Computed values

r2SCAN meta-GGA run on CuSnPTe (R3m) (remark: without LO-TO splitting) finished: highest phonon wavenumber at q = 0 (without LO–TO splitting) = 332 cm⁻¹
r2SCAN meta-GGA run on ordered MgSe0.5Te0.5 (I-42d), at 4.5 GPa (remark: without LO-TO splitting) finished: highest phonon wavenumber at q = 0 (without LO–TO splitting) = 337 cm⁻¹
DFT (PBEsol) run on calcium scandium ruthenium oxide Ca2ScRuO6 (Fm-3m) (remark: not the ground state; doubtful; without LO-TO splitting) finished: highest phonon wavenumber at q = 0 (without LO–TO splitting) = 860 cm⁻¹
DFT (PBEsol) run on HfV3Ga2C2 (P3m1) (remark: without LO-TO splitting) finished: highest phonon wavenumber at q = 0 (without LO–TO splitting) = 691 cm⁻¹
HSE06+D3 run on RbH2I (Pmmn), on the lattice of CsH2I (remark: without LO-TO splitting) finished: highest phonon wavenumber at q = 0 (without LO–TO splitting) = 4336 cm⁻¹
PET-OMat-S+D3(BJ) (machine-learned potential) run on cubic antiperovskite Ca3SnO, +2.25% biaxial strain in the (110) plane (remark: without LO-TO splitting) finished: highest phonon wavenumber at q = 0 (without LO–TO splitting) = 292 cm⁻¹
r2SCAN meta-GGA run on Mg2SiO4 (Fd-3m), -3% uniaxial strain along [111] (remark: without LO-TO splitting) finished: highest phonon wavenumber at q = 0 (without LO–TO splitting) = 862 cm⁻¹ [lab value: unstrained Mg2SiO4 (Fd-3m): highest zone-centre phonon 834 cm⁻¹ (Raman)]
r2SCAN+rVV10 run on zirconium tin sulfide Zr2SnS6 (P-3m1) (remark: without LO-TO splitting) finished: highest phonon wavenumber at q = 0 (without LO–TO splitting) = 359 cm⁻¹
SevenNet-l3i5 (machine-learned potential) run on In5N4P (R3m), at 10 GPa (remark: without LO-TO splitting) finished: highest phonon wavenumber at q = 0 (without LO–TO splitting) = 584 cm⁻¹
HSE06 hybrid DFT run on titanium gold zinc silicide TiAuZnSi (Pmmm) (remark: without LO-TO splitting) finished: highest phonon wavenumber at q = 0 (without LO–TO splitting) = 329 cm⁻¹
PET-OMat-S+D3(BJ) (machine-learned potential) run on chalcostibite copper antimony disulfide (remark: without LO-TO splitting) finished: highest phonon wavenumber at q = 0 (without LO–TO splitting) = 353 cm⁻¹ [lab value: CuSbS2 (chalcostibite, Pnma): highest zone-centre phonon 335 cm⁻¹ (film, Raman)]
r2SCAN meta-GGA run on Ga2Al4N3As3 (P3m1) (remark: without LO-TO splitting) finished: highest phonon wavenumber at q = 0 (without LO–TO splitting) = 726 cm⁻¹
LC-ωPBE run on Ba2LuFeO6 (Fm-3m) (remark: not the ground state; without LO-TO splitting) finished: highest phonon wavenumber at q = 0 (without LO–TO splitting) = 766 cm⁻¹
DFT (PBEsol) run on NiSiGe (Pmn21), on the lattice of PtSiGe (remark: without LO-TO splitting) finished: highest phonon wavenumber at q = 0 (without LO–TO splitting) = 301 cm⁻¹
PET-OMAD-S (machine-learned potential) run on hafnium tantalum carbide Hf2TaC3 (I4/mmm) (remark: without LO-TO splitting) finished: highest phonon wavenumber at q = 0 (without LO–TO splitting) = 667 cm⁻¹
r2SCAN meta-GGA run on monoclinic silver carbonate, +1.5% biaxial strain in the (010) plane (remark: without LO-TO splitting) finished: highest phonon wavenumber at q = 0 (without LO–TO splitting) = 1514 cm⁻¹
DFT (PBEsol) run on L21 HfNi2Ga (remark: without LO-TO splitting) finished: highest phonon wavenumber at q = 0 (without LO–TO splitting) = 197 cm⁻¹
HSE06 hybrid DFT run on intermetallic BaPdHgIn (R3m) (remark: without LO-TO splitting) finished: highest phonon wavenumber at q = 0 (without LO–TO splitting) = 134 cm⁻¹
r2SCAN meta-GGA run on La2CF2 (P-3m1) (remark: without LO-TO splitting) finished: highest phonon wavenumber at q = 0 (without LO–TO splitting) = 470 cm⁻¹
PET-OMAD-S (machine-learned potential) run on ordered InP0.5Sb0.5 (C2/m) (remark: without LO-TO splitting) finished: highest phonon wavenumber at q = 0 (without LO–TO splitting) = 180 cm⁻¹
DFT (PBEsol) run on magnesium cadmium zinc oxide Mg2CdZnO4 (R3m) (remark: without LO-TO splitting) finished: highest phonon wavenumber at q = 0 (without LO–TO splitting) = 587 cm⁻¹
PET-OMAD-S (machine-learned potential) run on W2IrRh (Cmmm) (remark: without LO-TO splitting) finished: highest phonon wavenumber at q = 0 (without LO–TO splitting) = 216 cm⁻¹
r2SCAN meta-GGA run on ordered In0.75Al0.25Sb (Pm) (remark: without LO-TO splitting) finished: highest phonon wavenumber at q = 0 (without LO–TO splitting) = 298 cm⁻¹
PET-OMat-S (machine-learned potential) run on scandium sulfide Sc3S2 (R-3m) (remark: without LO-TO splitting) finished: highest phonon wavenumber at q = 0 (without LO–TO splitting) = 326 cm⁻¹